DFT results

crystal & symmetry & case & theory & remark & result & experiment \\
\hline
tetragonal AuAl$_8$ & I4/mmm & - & r2SCAN & - & cell parameter a 8.487 angstrom; c lattice constant 3.977 angstrom; calculated density 4.785 g/cm3; average nearest-neighbour interatomic distance 2.816 angstrom; min. Al–1NN distance 2.813 angstrom; largest Al–ligand distance in the first coordination shell 2.837 angstrom & - \\
cubic CrAu$_3$ & Pm$\bar{3}$m & - & PBEsol & - & cell parameter a 4.041 angstrom; calculated density 16.17 g/cm3; average nearest-neighbour interatomic distance 2.858 angstrom; min. Cr–1NN distance 2.858 angstrom; largest Cr–ligand distance in the first coordination shell 2.858 angstrom & - \\
monoclinic La$_3$Pt$_3$InGaSn & Pm & -3% equibiaxial strain in (100) & r2SCAN & - & cell parameter a 7.695 angstrom; b-axis length 4.063 angstrom; c lattice constant 7.366 angstrom; calculated density 10.67 g/cm3; average nearest-neighbour interatomic distance 2.838 angstrom; min. In–1NN distance 2.863 angstrom & - \\
orthorhombic Ni$_2$InSn & Ama2 & at 4 gigapascals & r2SCAN & - & cell parameter a 4.643 angstrom; b-axis length 10.23 angstrom; c lattice constant 5.265 angstrom; calculated density 9.323 g/cm3; average nearest-neighbour interatomic distance 2.572 angstrom; average nearest-neighbor distance at the 12-coordinate In site 2.832 angstrom & - \\
Ti3Sb & Pm-3n & - & r2SCAN & - & cell parameter a 5.207 angstrom; calculated density 6.242 g/cm3; average nearest-neighbour interatomic distance 2.680 angstrom; min. Ti–1NN distance 2.603 angstrom; largest Ti–ligand distance in the first coordination shell 3.189 angstrom & a = 5.22 Å (A15) \\
orthorhombic MnFe$_3$Co$_2$Ni$_2$ & Amm2 & - & PBEsol & doubtful & cell parameter a 2.461 angstrom; b-axis length 9.851 angstrom; c lattice constant 7.013 angstrom; calculated density 8.942 g/cm3; average nearest-neighbour interatomic distance 2.430 angstrom; min. Fe–1NN distance 2.454 angstrom & - \\
NbSnS2Se2 & R3m & at 3 GPa & r2SCAN+D3(BJ) & - & cell parameter a 3.489 angstrom; c lattice constant 35.65 angstrom; calculated density 5.748 g/cm3; average nearest-neighbour interatomic distance 2.563 angstrom; average nearest-neighbor distance at the 6-coordinate Nb site 2.550 angstrom & - \\
orthorhombic Ba$_2$HgSbBi & Cmc2$_1$ & - & r2SCAN & - & cell parameter a 4.987 angstrom; b-axis length 18.70 angstrom; c lattice constant 8.397 angstrom; calculated density 6.838 g/cm3; average nearest-neighbour interatomic distance 3.215 angstrom; min. Ba–1NN distance 3.455 angstrom & - \\
trigonal PbHg$_2$STe$_2$ & P3m1 & - & PBEsol & - & cell parameter a 4.750 angstrom; c lattice constant 9.969 angstrom; calculated density 7.635 g/cm3; average nearest-neighbour interatomic distance 2.755 angstrom & - \\
rhombohedral Sn$_2$Ge$_2$Si$_3$ & R3m & -0.8% equibiaxial strain in (0001) & r2SCAN & - & cell parameter a 4.090 angstrom; c lattice constant 71.02 angstrom; calculated density 4.522 g/cm3; average nearest-neighbour interatomic distance 2.453 angstrom; min. Ge–1NN distance 2.380 angstrom; largest Ge–ligand distance in the first coordination shell 2.630 angstrom & - \\
Ca2ZrS2Se2 & I4/mmm & - & r2SCAN & - & cell parameter a 4.906 angstrom; c lattice constant 15.11 angstrom; calculated density 3.592 g/cm3; average nearest-neighbour interatomic distance 2.621 angstrom; min. Ca–1NN distance 2.833 angstrom; largest Ca–ligand distance in the first coordination shell 3.521 angstrom & - \\
orthorhombic Ti$_3$MoSi$_4$ & Pmmm & +1.5% equibiaxial strain in (001) & r2SCAN & - & cell parameter a 3.575 angstrom; b-axis length 4.416 angstrom; c lattice constant 7.408 angstrom; calculated density 4.996 g/cm3; average nearest-neighbour interatomic distance 2.569 angstrom; min. Ti–1NN distance 2.564 angstrom & - \\
Ga$_4$InAlCu$_2$La$_2$ & Pmm2, orthorhombic & under biaxial strain of -1.5% in the (100) plane & r2SCAN & - & cell parameter a 4.336 angstrom; b-axis length 4.250 angstrom; c lattice constant 10.56 angstrom; calculated density 7.042 g/cm3; average nearest-neighbour interatomic distance 2.587 angstrom; min. Ga–1NN distance 2.370 angstrom & - \\
orthorhombic Cu$_2$HgSnS$_2$Te$_2$ & Fmm2 & - & r2SCAN & - & cell parameter a 8.383 angstrom; b-axis length 8.403 angstrom; c lattice constant 11.65 angstrom; calculated density 6.194 g/cm3; average nearest-neighbour interatomic distance 2.458 angstrom & - \\
hexagonal Hf$_5$Ga$_3$ & P6$_3$/mcm & -0.8% equibiaxial strain in (0001) & r2SCAN & - & cell parameter a 7.879 angstrom; c lattice constant 5.702 angstrom; calculated density 11.94 g/cm3; average nearest-neighbour interatomic distance 2.734 angstrom; min. Ga–1NN distance 2.708 angstrom; largest Ga–ligand distance in the first coordination shell 3.310 angstrom & unstrained Hf5Ga3 (P63/mcm): a = 7.962, c = 5.677 Å (diffraction) \\
trigonal Mg$_4$TaNbO$_9$ & P3c1 & - & r2SCAN & - & cell parameter a 5.151 angstrom; c lattice constant 14.01 angstrom; calculated density 5.314 g/cm3; average nearest-neighbour interatomic distance 1.962 angstrom & - \\
monoclinic WCr$_{10}$ & C2/m & +0.5% equibiaxial strain in (010) & r2SCAN & - & cell parameter a 9.097 angstrom; b-axis length 2.863 angstrom; c lattice constant 10.40 angstrom; calculated density 8.942 g/cm3; average nearest-neighbour interatomic distance 2.459 angstrom; min. W–1NN distance 2.533 angstrom & - \\
rhombohedral TiV$_2$CrC$_4$ & R3m & +0.75% equibiaxial strain in (0001) & r2SCAN & - & cell parameter a 2.967 angstrom; c lattice constant 28.79 angstrom; calculated density 5.669 g/cm3; average nearest-neighbour interatomic distance 2.079 angstrom; min. Ti–1NN distance 2.132 angstrom; largest Ti–ligand distance in the first coordination shell 2.139 angstrom & - \\
tetragonal CoNi$_2$Si$_6$ & I4/mmm & - & r2SCAN & - & cell parameter a 3.773 angstrom; c lattice constant 16.06 angstrom; calculated density 5.009 g/cm3; average nearest-neighbour interatomic distance 2.300 angstrom & - \\
C4H8N2O2Se & P-1 & - & HSE06+D3 & - & cell parameter a 5.921 angstrom; b-axis length 7.130 angstrom; c lattice constant 8.662 angstrom; calculated density 1.927 g/cm3; average nearest-neighbour interatomic distance 1.168 angstrom; min. Se–1NN distance 1.890 angstrom & - \\
Ta2MoOs & Fm-3m & +3% biaxial strain in the (111) plane & r2SCAN & - & cell parameter a 6.463 angstrom; calculated density 15.98 g/cm3; average nearest-neighbour interatomic distance 2.696 angstrom; min. Os–1NN distance 2.703 angstrom; largest Os–ligand distance in the first coordination shell 2.830 angstrom; out-of-plane strain normal to (111) -2.377 % & - \\
triclinic C$_6$H$_4$ClNO$_2$ & P$\bar{1}$ & at 1.5 gigapascals & HSE06+D3 & - & cell parameter a 3.634 angstrom; b-axis length 5.607 angstrom; c lattice constant 14.35 angstrom; calculated density 1.834 g/cm3; average nearest-neighbour interatomic distance 1.194 angstrom; min. C–1NN distance 1.079 angstrom & C6H4ClNO2 (P-1): a = 3.741, b = 5.761, c = 14.737 Å (single crystal, 90 K, single-crystal X-ray diffraction, on the paper's own axes) \\
rhombohedral ordered CoGa$_{0.75}$Al$_{0.25}$ & R$\bar{3}$m & at 3 gigapascals & r2SCAN & - & cell parameter a 3.995 angstrom; c lattice constant 19.57 angstrom; calculated density 8.690 g/cm3; average nearest-neighbour interatomic distance 2.436 angstrom; min. Co–1NN distance 2.426 angstrom; largest Co–ligand distance in the first coordination shell 2.468 angstrom & - \\
monoclinic Ti$_8$Si$_2$C$_3$N & Cm & - & r2SCAN & - & cell parameter a 10.33 angstrom; b-axis length 3.133 angstrom; c lattice constant 10.84 angstrom; calculated density 4.630 g/cm3; average nearest-neighbour interatomic distance 2.171 angstrom; lattice angle β of the conventional cell 90.09 deg & - \\
C18H10F6 & P-1 & - & HSE06+D3 & - & cell parameter a 6.866 angstrom; b-axis length 7.222 angstrom; c lattice constant 7.309 angstrom; calculated density 1.613 g/cm3; average nearest-neighbour interatomic distance 1.194 angstrom; min. F–1NN distance 1.343 angstrom & - \\
orthorhombic Cu$_2$GeTe$_3$ & Imm2 & +0.5% [001] uniaxial strain & r2SCAN & - & cell parameter a 4.278 angstrom; b-axis length 12.63 angstrom; c lattice constant 5.961 angstrom; calculated density 6.007 g/cm3; average nearest-neighbour interatomic distance 2.567 angstrom; min. Ge–1NN distance 2.616 angstrom & Cu2GeTe3 (Imm2): a = 4.212 Å (X-ray powder diffraction, on the paper's own axes); unstrained Cu2GeTe3 (diamond type): density = 6.14 g/cm³ (experimental) \\
tetragonal Ti$_{12}$Cu$_3$Ni & I4/mmm & +1% [110] uniaxial strain & r2SCAN & - & cell parameter a 5.810 angstrom; c lattice constant 14.79 angstrom; calculated density 5.481 g/cm3; average nearest-neighbour interatomic distance 2.703 angstrom; min. Ni–1NN distance 2.640 angstrom; largest Ni–ligand distance in the first coordination shell 2.905 angstrom & - \\
orthorhombic Sr$_2$Ta$_2$O$_7$ & Cmcm & - & r2SCAN & - & cell parameter a 3.964 angstrom; b-axis length 27.37 angstrom; c lattice constant 5.713 angstrom; calculated density 6.956 g/cm3; average nearest-neighbour interatomic distance 2.046 angstrom & a = 3.938, b = 27.199, c = 5.693 Å (on the paper's own axes) \\
trigonal ordered Hf$_{0.5}$Ti$_{2.5}$C$_2$ & P3m1 & at 4 gigapascals & r2SCAN & - & cell parameter a 3.078 angstrom; c lattice constant 15.16 angstrom; calculated density 6.218 g/cm3; average nearest-neighbour interatomic distance 2.105 angstrom; min. Ti–1NN distance 2.058 angstrom; largest Ti–ligand distance in the first coordination shell 2.203 angstrom & - \\
hexagonal Nb$_2$CrFe$_3$ & P6$_3$/mmc & - & PBEsol & - & cell parameter a 4.794 angstrom; c lattice constant 7.622 angstrom; calculated density 8.873 g/cm3; average nearest-neighbour interatomic distance 2.474 angstrom; min. Cr–1NN distance 2.378 angstrom; largest Cr–ligand distance in the first coordination shell 2.378 angstrom & - \\
trigonal In$_3$NAs$_2$ & P3m1 & at 4 gigapascals & r2SCAN & - & cell parameter a 3.975 angstrom; c lattice constant 19.89 angstrom; calculated density 6.203 g/cm3; average nearest-neighbour interatomic distance 2.373 angstrom; min. In–1NN distance 2.143 angstrom; largest In–ligand distance in the first coordination shell 2.600 angstrom & - \\
hexagonal BaRh$_3$Zn$_2$ & P6/mmm & - & r2SCAN & - & cell parameter a 5.624 angstrom; c lattice constant 3.956 angstrom; calculated density 8.839 g/cm3; average nearest-neighbour interatomic distance 2.674 angstrom; min. Ba–1NN distance 3.247 angstrom; largest Ba–ligand distance in the first coordination shell 3.438 angstrom & - \\